r2SCAN+rVV10 predicts that Tl2PtAs2S6 [P-3, No. 147] has a cell volume per atom of 23.4 A^3/atom.
DFT (r2SCAN) predicts that SmTbS3 [Pnma, No. 62] has a cell volume per atom of 22.4 A^3/atom.
DFT (r2SCAN) predicts that Ca3Ni6Pd2Pt [R-3m, No. 166] has a cell volume per atom of 15.5 A^3/atom.
DFT (r2SCAN) gives YScPdZn [P4mm, No. 99] a cell volume per atom of 20.0 A^3/atom.
DFT (r2SCAN) predicts that Ba3Sc2AmO9 [P-3m1, No. 164] has a cell volume per atom of 14.8 A^3/atom.
r2SCAN+rVV10 predicts that Fr2KTlBr6 [Fm-3m] has a cell volume per atom of 38.9 A^3/atom.
DFT (r2SCAN) predicts that La3CoNi [C2/m, No. 12] has a cell volume per atom of 25.6 A^3/atom.
DFT (r2SCAN) predicts that BaAu2Al2 [C2/c, No. 15] has a cell volume per atom of 24.8 A^3/atom.
DFT (r2SCAN) gives SrAu4As2 [P42/mnm, No. 136] a cell volume per atom of 20.8 A^3/atom.
r2SCAN+rVV10 gives Sr2GeBr6 [P21/c, No. 14] a cell volume per atom of 30.4 A^3/atom.
r2SCAN+rVV10 gives CaLa3Y3Se8 [R-3m, No. 166] a cell volume per atom of 27.2 A^3/atom.
DFT (r2SCAN) gives La6MgCu2 [Immm] a cell volume per atom of 31.3 A^3/atom.
DFT (r2SCAN) gives Ba4CuZn2Si20 [Ama2] a cell volume per atom of 20.8 A^3/atom.
r2SCAN+rVV10 predicts that SrBi2O(BO3)2 [P63/m, No. 176] has a cell volume per atom of 12.8 A^3/atom.
DFT (r2SCAN) predicts that La3Mg2In [Cmmm, No. 65] has a cell volume per atom of 31.4 A^3/atom.
r2SCAN+U+rVV10 predicts that (NH4)2Cu2P6O18·8H2O [P-1, No. 2] has a cell volume per atom of 9.1 A^3/atom.
r2SCAN+U predicts that PbCu4(AsO4)3 [P-1, No. 2] has a cell volume per atom of 12.5 A^3/atom.
DFT (r2SCAN) gives YNi2Al [R-3m, No. 166] a cell volume per atom of 16.7 A^3/atom.
r2SCAN+rVV10 gives Ra2AsI [R-3m, No. 166] a cell volume per atom of 45.0 A^3/atom.
DFT (r2SCAN) gives GaSi64 [P-43m, No. 215] a cell volume per atom of 20.0 A^3/atom.
DFT (r2SCAN) gives La2Pd4P3 [I-4m2, No. 119] a cell volume per atom of 18.9 A^3/atom.
DFT (r2SCAN) predicts that AcZnGeH [P3m1] has a cell volume per atom of 19.1 A^3/atom.
r2SCAN+rVV10 predicts that C2H8N8O6Sr [C2/c, No. 15] has a cell volume per atom of 9.8 A^3/atom.
DFT (r2SCAN) gives K2CdZrO4 [P2/m, No. 10] a cell volume per atom of 14.9 A^3/atom.
DFT (r2SCAN) predicts that NaRh6Si4 [P-6m2, No. 187] has a cell volume per atom of 14.2 A^3/atom.
DFT (r2SCAN) gives Sr2Rh3PtGe4 [P-4m2, No. 115] a cell volume per atom of 18.9 A^3/atom.
r2SCAN+rVV10 predicts that C10H7N3O [P-1] has a cell volume per atom of 9.6 A^3/atom. As measured, it has a volume of 10.15 Å³/atom (120 K, diffraction).
DFT (r2SCAN) predicts that Li2U2ZrS6 [C2/m] has a cell volume per atom of 22.5 A^3/atom.
DFT (r2SCAN) gives CuIn2 [C2/c] a cell volume per atom of 19.5 A^3/atom.
DFT (r2SCAN) predicts that Sc4Hf [Cmmm, No. 65] has a cell volume per atom of 24.0 A^3/atom.
DFT (r2SCAN) predicts that Rh3Ir2Zn [P4/mmm] has a cell volume per atom of 13.8 A^3/atom.
r2SCAN+rVV10 predicts that La5AsTe4 [I4/mmm, No. 139] has a cell volume per atom of 32.9 A^3/atom.